When Sr₄NiRu₃O₁₂ (space group Im3̄m, No. 229) is calculated with r²SCAN+U, the magnetic moment is 0.0 μB/atom.
When V₆MoRh₅ (space group P2/m, No. 10) is calculated with r2SCAN meta-GGA, the magnetic moment is 0.0 μB/atom.
When FeCl₂ (space group C2/m, No. 12) is calculated with r²SCAN+U+rVV10, the magnetic moment is 0.0 μB/atom. When FeCl2 (R-3m) is measured, the saturation moment per atom is 1.467 μB (single crystal, in a saturating field, 4.2 K, saturation magnetisation above the metamagnetic transition).
When Nb2FeCo9 (space group P4/mmm) is calculated with r2SCAN meta-GGA, the magnetic moment is 1.0 μB/atom.
We ran r2SCAN meta-GGA on Co3Ni4Pt4 (space group Immm) and found that its magnetic moment is 1.0 μB/atom.
When Fr₂CoSiO₄ (space group Cmc2₁, No. 36) is calculated with r²SCAN+U, the magnetic moment is 0.0 μB/atom.
We ran r2SCAN meta-GGA on Mg2ZnNpO6 (space group R3) and found that its magnetic moment is 0.1 μB/atom.
When Zr3Ni2Ga4 (space group C2/m) is calculated with r2SCAN meta-GGA, the magnetic moment is 0.0 μB/atom.